Calculated properties

We ran r2SCAN on B5N3As2 [Cm, #8] and found that its ΔHf is -0.24 eV/atom.
We ran PBEsol on In7P2As3Sb2 [R3m] and found that its ΔHf is -0.13 eV/atom.
We ran PBEsol on ScLuAl2O6 [P-3m1] and found that its ΔHf is -3.35 eV/atom.
We ran WC on LuZnSn2 [P4/nmm, #129] and found that its ΔHf is -0.41 eV/atom.
When W2Mo4AlGa [P-1, #2] (P-1 configuration) is calculated with r2SCAN, the ΔHf is -0.16 eV/atom.
We ran HSE06 on RbNaZnTe2 [C2/c, #15] and found that its ΔHf is -0.92 eV/atom.
When Ba2SrRuSe6 [I4/m, #87] is calculated with PBEsol, the ΔHf is -1.11 eV/atom.
When In3GaN2As2 [Pmm2, #25] is calculated with PET-MAD-S 1.6 (machine-learned potential), the ΔHf is -0.07 eV/atom.
We ran HSE06 on Ba2SnSb2 [Immm, #71] (remark: doubtful: it includes the strain energy of another functional's geometry) and found that its ΔHf is -0.89 eV/atom.
We ran MS1 on ReCo3 [P63/mmc, #194] (remark: doubtful) and found that its ΔHf is 0.02 eV/atom.
We ran PET-MAD-S 1.6 (machine-learned potential) on MgCdSeTe [R3m] and found that its ΔHf is -0.97 eV/atom.
We ran MS0 on Hf2TaWNi2Si6 [Cm] (remark: doubtful: it includes the strain energy of another functional's geometry) and found that its ΔHf is -0.25 eV/atom.
We ran PBEsol on Na2MnSnSe4 [I-4] and found that its ΔHf is -0.63 eV/atom.
We ran vdW-DF-cx on TiSSe [C2, #5] (C2 configuration) (remark: doubtful: it includes the strain energy of another functional's geometry) and found that its ΔHf is -0.98 eV/atom.
When CoNiAs [P4/nmm, #129] is calculated with PBEsol, the ΔHf is -0.28 eV/atom.
We ran LDA on Ta2Ni7 [C2/m, #12] (remark: doubtful: it includes the strain energy of another functional's geometry) and found that its ΔHf is -0.33 eV/atom.
When MgNiSn2O6 [R3, #146] is calculated with r2SCAN+rVV10 (remark: doubtful: it includes the strain energy of another functional's geometry), the ΔHf is -1.99 eV/atom.
When CoSnNi6 [P4/mmm] is calculated with r2SCAN, the ΔHf is -0.04 eV/atom.
When Cs2NbBr2I4 [I4/mmm, #139] is calculated with rSCAN (remark: doubtful: it includes the strain energy of another functional's geometry), the ΔHf is -1.40 eV/atom.
We ran RPA@r2SCAN on SnTe [P63/mmc] (started as NiAs type) and found that its ΔHf is -0.20 eV/atom. In the lab, SnTe (Fm-3m) shows a formation enthalpy of -60.67 kJ/mol (298 K, mass spectrometry of the vapour).
When GdTaO4 [I41/a] is calculated with MACE-MPA-0+D3(BJ) (machine-learned potential), the ΔHf is -3.45 eV/atom.
When Sc6In2CN [P4/mmm, #123] is calculated with PBEsol, the ΔHf is -0.99 eV/atom.
When Co2Sn3 [C2/m, #12] is calculated with r2SCAN, the ΔHf is 0.21 eV/atom.
We ran LAK on Ba3In2O6 [I4/mmm, #139] and found that its ΔHf is -2.51 eV/atom.
We ran optB88-vdW on Na2YBiO4 [P2/m, #10] (remark: doubtful: it includes the strain energy of another functional's geometry) and found that its ΔHf is -2.34 eV/atom.
We ran optPBE-vdW on Nb4GaC2P [P-6m2] and found that its ΔHf is -0.72 eV/atom.
We ran rMS-RPBEl on Zr2C [P-3m1, #164] and found that its ΔHf is -0.67 eV/atom.
When PbGeBr4 [C2, #5] is calculated with r2SCAN+rVV10, the ΔHf is -0.99 eV/atom.
When Ba4Bi2Se [I4/mmm, #139] is calculated with mBEEF, the ΔHf is -1.27 eV/atom.
When PbTiAs2O8 [C2/m, #12] is calculated with HSE06, the ΔHf is -1.80 eV/atom.
When KBiSTe [R3m] (R3m order with 50% unlike pairs) is calculated with PET-OMAD-S+D3(BJ) (machine-learned potential), the ΔHf is -0.75 eV/atom.
When LaCo3CuC [P6/mmm] is calculated with MACE-MPA-0 (machine-learned potential), the ΔHf is -0.13 eV/atom.